* AuInTe2 (space group P1), +1.6% biaxial strain in the (001) plane: PET-OMAD-S (machine-learned potential) strain energy 2.623 meV/atom, average in-plane stress (tensile positive) 0.852 GPa
* In2Al2As3Sb (space group Pmm2): PBEsol bulk modulus B 59 GPa
* MgHg2S3 (space group Cc), +3.6% uniaxial strain along [010]: r2SCAN-L calculated electronic band gap 0.8 eV
* CoPt3 (space group Pm-3m), +3% biaxial strain in the (001) plane, other dimensions held: r2SCAN net magnetic moment μ 0.8 μB per atom [experiment: unstrained Co0.25Pt0.75 (Pm-3m): saturation moment per atom 0.61 μB]
* MgO: r2SCAN atomic volume 9 Å3/atom [experiment: volume 9.44 Å³/atom (diffraction)]
* MgSc2Pd3 (space group P4/mmm), at 5 GPa: r2SCAN atomic volume 17 Å3/atom
* In4S4TeSe (space group Imm2): HISS calculated lowest direct bandgap 2.849 eV
* AlB3N4 (space group P-43m), -1.5% uniaxial strain along [111]: PBEsol strain energy 3.465 meV/atom, tension-positive uniaxial stress -10.41 GPa
* Mn2AsPSe8 (space group P-1): r2SCAN+SOC net magnetic moment μ 0.4 μB per atom
* Hf2InS (space group R3m): PBEsol E_form -0.8 eV per atom
* Li2HgSiSe4 (space group I-4): PET-MAD-S 1.6 (machine-learned potential) Voigt–Reuss–Hill shear modulus 15.56 GPa, VRH Young's modulus 40.61 GPa, C11 48.03 GPa, C12 24.31 GPa, C13 29.75 GPa, C33 49.21 GPa
* CaMnSi2O6 (space group R-3), -2% uniaxial strain along [11-20]: SevenNet-l3i5 (machine-learned potential) atomic volume 13 Å3/atom [experiment: unstrained CaMnSi2O6 (C2/c): volume 11.65 Å³/atom (diffraction)]
* NaRhS2 (space group P-3m1), +2% uniaxial strain along [11-20], other dimensions held: WC calculated lowest direct bandgap 0.957 eV
* CdMg4SSe4 (space group I-4m2): PET-OMAD-S (machine-learned potential) C44 19.07 GPa, isotropic Poisson ratio (VRH) 0.373, isotropic aggregate VP 4.293 km s⁻¹, polycrystalline transverse sound velocity 1.934 km s⁻¹, θD from the mean sound velocity 219.9 K
* Pt5Pd (space group P4/mmm): PET-OMat-S (machine-learned potential) E_form 0.0 eV per atom
* Y3IrZn2 (space group P4/mmm): HSE06 atomic volume 22 Å3/atom
* CdTl2Cl2 (space group I4/mmm): LDA harmonic mean of the directional hole effective masses 0.616 m₀
* In2AsP (space group P4/mmm): r2SCAN-L D(E) averaged from about 0.4 eV below to about 0.4 eV above EF 0.517 states/eV per atom, energy of mixing ΔE_mix (reference states: InP and InAs, both in space group Fm-3m) 12.93 meV/atom
* RhCu2Zn4 (space group I4/mmm), on the lattice of RhPt2Zn4: HSE06 D(E) averaged from about 0.2 eV below to about 0.2 eV above EF 0.247 states/eV per atom
* Ba2BiSbO6 (space group R-3): HSE06 (remark: without LO-TO splitting) highest phonon wavenumber at q = 0 (without LO–TO splitting) 701 cm-1
* Fe6BGe2 (space group P-62m): LDA D(E) averaged from about 0.4 eV below to about 0.4 eV above EF 0.826 states/eV per atom, electron spin polarization in an energy window around EF -45.66 %, maximum spin magnetic moment on a single atom 2.196 μ_B
* AlB2-type TiB2, -0.75% uniaxial strain along [11-20]: CHGNet 0.3.0 (machine-learned potential) wavenumber of the lowest-lying optical phonon at the Brillouin zone centre (negative if imaginary) 202.2 cm-1
* ZrZnGa (space group F-43m): rMS-RPBEl D(E) averaged from about 0.2 eV below to about 0.2 eV above EF 0.524 states/eV per atom, avg. Fermi velocity vF 4.974 10⁵ m/s
* Ir2Pt (space group Immm), on the lattice of Ir2Ni: LDA D(E) averaged from about 0.2 eV below to about 0.2 eV above EF 0.938 states/eV per atom, avg. Fermi velocity vF 5.818 10⁵ m/s